Computed values

r²SCAN predicts that tetragonal Ge1 Li2 Mg1 Te4 [No. 82] ((001) in-plane biaxial strain of +1%) has a lattice parameter a of 6.527 angstrom, a c of 11.91 angstrom, a density of 4.066 g/cm3, a mean nearest-neighbour (NN) spacing of 2.675 angstrom, a shortest center-to-vertex distance in the Te coordination polyhedron of 2.601 angstrom and a maximum distance from Te to its first-shell neighbors of 2.871 angstrom. r²SCAN predicts that Cu5Ga [Cmmm] (+2% biaxial strain in the (001) plane) has a lattice parameter a of 3.732 angstrom, a b-axis lattice constant of 10.90 angstrom, a c of 3.557 angstrom, a density of 8.896 g/cm3, a mean nearest-neighbour (NN) spacing of 2.530 angstrom and a shortest center-to-vertex distance in the Cu coordination polyhedron of 2.519 angstrom. r2SCAN+D3(BJ) gives rhombohedral ordered InSe0.75S0.25 [No. 160] (+1% uniaxial strain parallel to [11-20]) a lattice parameter a of 3.986 angstrom, a c of 50.00 angstrom, a density of 5.239 g/cm3, a mean nearest-neighbour (NN) spacing of 2.613 angstrom, a shortest center-to-vertex distance in the Se coordination polyhedron of 2.633 angstrom and a maximum distance from Se to its first-shell neighbors of 2.640 angstrom. r²SCAN gives trigonal C1 Mg1 O3 [No. 150] (+2% uniaxial strain parallel to [0001]) a lattice parameter a of 4.601 angstrom, a c of 7.767 angstrom, a density of 2.949 g/cm3, a mean nearest-neighbour (NN) spacing of 1.454 angstrom, a shortest center-to-vertex distance in the Mg coordination polyhedron of 2.098 angstrom and a maximum distance from Mg to its first-shell neighbors of 2.137 angstrom. When unstrained C1 Mg1 O3 (magnesite, R-3c) is measured, the density is 3 g/cm³. HSE gives tetragonal Au1 Li1 O2 Te2 Y2 [No. 115] a lattice parameter a of 4.028 angstrom, a c of 9.710 angstrom, a density of 7.050 g/cm3, a mean nearest-neighbour (NN) spacing of 2.533 angstrom, a shortest center-to-vertex distance in the Li coordination polyhedron of 2.800 angstrom and a maximum distance from Li to its first-shell neighbors of 2.848 angstrom. r²SCAN gives ε-Au3In (-2% uniaxial strain parallel to [001]) (remark: doubtful: the k-mesh, or the interpolation on it, may be too coarse) a lattice parameter a of 4.713 angstrom and a c of 5.107 angstrom. As measured, Au3In (Pmmn) has a = 4.746, b = 5.864, c = 5.168 Å (X-ray diffraction, on the paper's own axes). r²SCAN predicts that delafossite PdCoO2 ((0001) in-plane biaxial strain of -1.2%) has a lattice parameter a of 2.792 angstrom, a c of 17.86 angstrom, a density of 8.158 g/cm3, a mean nearest-neighbour (NN) spacing of 1.913 angstrom, a shortest center-to-vertex distance in the O coordination polyhedron of 1.883 angstrom and a maximum distance from O to its first-shell neighbors of 2.002 angstrom. Experiment gives unstrained PdCoO2 (delafossite, R-3m) a = 2.83, c = 17.743 Å. HSE06+D3 gives CIN [R3m] (at 3 GPa) a lattice parameter a of 6.249 angstrom, a c of 5.752 angstrom, a density of 3.917 g/cm3, a mean nearest-neighbour (NN) spacing of 1.436 angstrom, a shortest center-to-vertex distance in the C coordination polyhedron of 1.156 angstrom and a maximum distance from C to its first-shell neighbors of 1.156 angstrom. In the lab, CIN (hexagonal, R3m) at ambient pressure shows a = 6.87, c = 6.02 Å.